In experiments on CdTe (P63mc), the band gap is 1.47 eV (film, UV-Vis absorption). A neutral Cd vacancy in wurtzite CdTe (P63mc) (36-atom cell) was studied in r²SCAN+D4, where its calculated widest gap in the density of states around EF equals 1.337 eV and its calculated occupied-unoccupied gap equals 0.000 eV.
An O-on-H substitution (O_H) (1-fold site) in orthorhombic lithium alanate (LiAlH4) (Cmm2) (doped with 12.5% oxygen and biaxially strained by +0.75% in the (110) plane) was studied in DFT-r2SCAN, where its calculated widest gap in the density of states around EF equals 2.766 eV and its calculated occupied-unoccupied gap equals 0.000 eV.
An As-on-Se substitution (As_Se) in rhombohedral Sn2SeO3 (R-3m) (1 of 4 replaced) was studied in LAK, where its calculated widest gap in the density of states around EF equals 0.860 eV and its calculated occupied-unoccupied gap equals 0.440 eV.
Within DFT-HSE06, a neutral Al-on-As antisite (Al_As) (next to 1 Al and 3 B) in trigonal BAl3P2As2 (P3m1) (supercell size: 32 atoms) (remark: doubtful: the moment doesn't fit the electron count, so bands are partly filled on this k-mesh) is found to have a calculated widest gap in the density of states around EF of 0.303 eV, a calculated occupied-unoccupied gap of 0.000 eV, a net magnetic moment of the simulation cell (spin only) of 1 μB and a maximum spin magnetic moment on a single atom of 0.106 μB.
Within DFT (LDA), manganese metatitanate-II is found to have a calculated widest gap in the density of states around EF of 0.851 eV and a calculated occupied-unoccupied gap of 0.851 eV.
Within DFT-PBE, a Ge-on-Ga substitution (Ge_Ga) (site 2 of 5) in trigonal Ga5Al3N8 (P3m1) (1 of 15 replaced) is found to have a calculated widest gap in the density of states around EF of 2.026 eV and a calculated occupied-unoccupied gap of 0.000 eV.
A Sb-on-Mg substitution (Sb_Mg) in hexagonal KMgAs (P63mc) (1 of 8 replaced) was studied in DFT-PBEsol (remark: doubtful), where its calculated widest gap in the density of states around EF equals 0.252 eV.
A neutral Si-on-Ge antisite (Si_Ge) in monoclinic Y2GeSiO7 (Cm) (supercell size: 55 atoms) was studied in DFT-PBE, where its calculated widest gap in the density of states around EF equals 4.615 eV and its calculated occupied-unoccupied gap equals 4.615 eV.
Measurements on InP (F-43m) find a band gap of 1.35 eV (cubic (-43m)). Within PBE+D3(BJ), zinc-blende indium monophosphide (F-43m) is found to have a calculated widest gap in the density of states around EF of 0.787 eV and a calculated occupied-unoccupied gap of 0.787 eV.
Experiment gives Al0.5In0.5P (alloy, F-43m) a smallest direct gap of 2.69 eV (film, 5 K). A C-on-P substitution (C_P) (next to 1 Al and 3 In) in trigonal InAlP2 (P3m1) (1 of 18 replaced) was studied in DFT-PBEsol, where its calculated widest gap in the density of states around EF equals 1.331 eV and its calculated occupied-unoccupied gap equals 0.000 eV.
As measured, undoped Al2O3 (phase not stated) has a band gap of 9.0 eV (approximate). Within DFT-HSE06, a Zn-on-Al substitution (Zn_Al) (6-fold site) in rhombohedral aluminum(III) oxide (Al2O3) (R3m) (1 of 14 replaced) is found to have a calculated widest gap in the density of states around EF of 5.388 eV, a calculated occupied-unoccupied gap of 0.000 eV, a net magnetic moment of the simulation cell (spin only) of 1 μB and a maximum spin magnetic moment on a single atom of 0.140 μB.
Experiment gives undoped BN (P-6m2) an optical gap of 6.04 eV (deep-UV cryogenic micro-photoluminescence of the exciton). An Al-on-B substitution (Al_B) (site 1 of 2) in hexagonal boron nitride (BN) (P-6m2) (1 of 18 replaced) was studied in HSE06@PBE, where its calculated widest gap in the density of states around EF equals 4.952 eV and its calculated occupied-unoccupied gap equals 4.952 eV.
Within WC, a F-on-O substitution (F_O) (site 8 of 8) in monoclinic HfTi2SiO8 (Pm) (12.5% F substitution) is found to have a calculated widest gap in the density of states around EF of 2.594 eV and a calculated occupied-unoccupied gap of 0.000 eV.
Within HSE06@PBE, a neutral Mg-on-Zn antisite (Mg_Zn) (site 3 of 3) in monoclinic Mg2Zn3S5 (Cm) (supercell size: 30 atoms) is found to have a calculated widest gap in the density of states around EF of 3.662 eV and a calculated occupied-unoccupied gap of 3.662 eV.
A neutral S vacancy (V_S) (next to 1 Mg and 3 Zn) in trigonal MgCd2ZnS4 (P3m1) (supercell size: 32 atoms) was studied in r²SCAN+D3(BJ), where its calculated widest gap in the density of states around EF equals 1.640 eV and its calculated occupied-unoccupied gap equals 1.640 eV.
As measured, GaTe0.5Se0.5 (alloy, monoclinic, C2/m) has a band gap of 1.8 eV (nanostructure, photoluminescence). Within HSE06@PBE, a neutral Se self-interstitial (Se_i) in hexagonal Ga2TeSe (P-6m2) (supercell size: 32 atoms) is found to have a calculated widest gap in the density of states around EF of 0.921 eV and a calculated occupied-unoccupied gap of 0.921 eV.